crystal	space group	system	experiment	method	remark	result
PdAgSnSb	P3m1	-	-	PET-MAD-S 1.6 (machine-learned potential)	-	frequency of the lowest Γ-point optical mode (negative values denote imaginary frequencies) 58.44 cm⁻¹
HfSiC2	P3m1, no. 156	under an applied pressure of 2 GPa	-	DFT-PBEsol	-	frequency of the lowest Γ-point optical mode (negative values denote imaginary frequencies) 160.4 cm⁻¹; mean κ_lat (T = 300 K) 40.75 W/(m·K); κ_L perpendicular to c at 300 K 48.59 W/(m·K); phonon thermal conductivity along the c-axis at 300 K 25.06 W/(m·K); orientation-averaged phonon thermal conductivity at 300 K for isotopically pure material 41.81 W/(m·K)
D022 NbAl3	I4/mmm	-	-	DFT (r2SCAN)	-	ρλ perpendicular to the c-axis 84.72 10⁻¹⁶ Ω m²; bulk resistivity × MFP, c direction 70.78 10⁻¹⁶ Ω m²; Hill-averaged Poisson ratio 0.170; polycrystalline longitudinal sound velocity 7.960 km/s; shear sound speed (polycrystalline) 5.017 km/s; elastic Debye temperature θ_D 655.7 K
HfNiGe (hafnium nickel germanide)	F-43m, no. 216	biaxial ε_∥ = -1.2%, (001) plane	-	DFT (r2SCAN)	-	hole conductivity effective mass (directional harmonic mean) 0.480 mₑ; energy relative to the unstrained structure 4.815 meV/atom; average of the two in-plane principal stresses (tension taken as positive) -3.822 GPa
CsAu3Te2	P-3m1	-	-	MS2	-	electron effective mass 0.31 mₑ
SrGaSiH	P3m1, no. 156	biaxial ε_∥ = +2%, (0001) plane	unstrained SrGaSiH (P3m1): volume = 19.00 Å³/atom (diffraction)	DFT-PBE	-	atomic volume 19.7 Å³ per atom
Ti2CN	P4/mmm	-	-	DFT (LDA)	-	density of electronic states g(E) within roughly 0.4 eV on either side of the Fermi level 0.302 states/eV per atom; TiC–TiN mixing energy (Fm-3m endmembers as reference) -34.21 meV/atom
α-YC2	-	-	-	PW91	-	density of electronic states g(E) within roughly 0.2 eV on either side of the Fermi level 0.263 states/eV per atom; mean Fermi speed 9.125 10⁵ m/s
SiTaC2	R-3m, no. 166	-	-	DFT-PBE	-	formation enthalpy 0.11 eV per atom
ordered Ga0.5Al0.5P	P3m1, no. 156	under an applied pressure of 2 GPa	-	GFN1-xTB (tight binding)	-	atomic volume 21.3 Å³ per atom
HfTi2C3	P-3m1	-	-	DFT-PBEsol	without LO-TO splitting	top zone-centre optical mode 692 cm⁻¹
Ti-Ga compound TiGa2	P6/mmm, no. 191	-	-	DFT-PBEsol	-	density of electronic states g(E) within roughly 0.2 eV on either side of the Fermi level 0.884 states/eV per atom; mean Fermi speed 2.711 10⁵ m/s; max. atomic spin moment m_s 0.213 μB
LiF	Fm-3m	at 20 GPa	LiF (Fm-3m) at ambient pressure: density = 2.638 g/cm³ (single crystal, 298 K); LiF (cubic, Fm-3m) at ambient pressure: a = 4.026 Å (298 K, asymmetric X-ray film method)	DFT-PBEsol	-	unit cell dimension a 3.767 Å; crystallographic density D_x 3.222 g/cc; average nearest-neighbor distance ⟨d_NN⟩ 1.884 Å; minimum first-shell distance around F 1.884 Å; largest F–ligand distance in the first coordination shell 1.884 Å; relative change in volume ΔV/V_0 -16.64 %
smithsonite (ZnCO3)	-	-	-	DFT (r2SCAN)	-	hole conductivity effective mass (directional harmonic mean) 1.678 mₑ
PdAuSnSb (palladium gold tin antimonide)	P3m1, no. 156	-	-	PET-OMAD-S (machine-learned potential)	-	atomic volume 21.2 Å³ per atom
Mo	Im-3m	+1% uniaxial strain along [111]	unstrained Mo (Im-3m): resistivity = 5.2 μΩ cm (293 K)	DFT-PBEsol	-	bulk resistivity at room temperature 5.4 μΩ·cm
beta-BeO	-	shear strain of +0.75% between the [100] and [001] directions	-	PBEsol+D3(BJ)	-	energy relative to the unstrained structure 0.158 meV/atom; σ_shear 0.983 GPa
CuAu-ordered Ga0.5Al0.5As	-	+0.8% strain applied along the [001] axis	-	AM05	-	hole conductivity effective mass (directional harmonic mean) 0.151 mₑ; energy relative to the unstrained structure 0.317 meV/atom; uniaxial tensile stress (negative in compression) 0.613 GPa
HgAl2S4	Fd-3m	-	-	DFT-PBEsol	doubtful	hole conductivity effective mass (directional harmonic mean) 0.270 mₑ
ordered Mg0.5Zn0.5Te	P-4m2, no. 115	biaxially strained by +1% in the (001) plane, cell otherwise fixed	-	DFT-PBEsol	-	electron effective mass 0.12 mₑ
In-Ni compound In2Ni	I4/mcm, no. 140	-	-	DFT (r2SCAN)	-	formation enthalpy -0.14 eV per atom
AlN (aluminum nitride)	-	+1.2% strain applied along the [1-100] axis	unstrained AlN (P63mc): volume = 10.43 Å³/atom (diffraction)	DFT-PBEsol	-	atomic volume 10.5 Å³ per atom
ordered Rb0.5Li0.5I	P4/mmm, no. 123	-	-	rev-vdW-DF2	-	hole conductivity effective mass (directional harmonic mean) 0.829 mₑ
Nb-Ru-Al compound NbRu2Al	Fm-3m, no. 225	under an applied pressure of 3 GPa	-	AM05	-	calculated band-gap energy 0.00 eV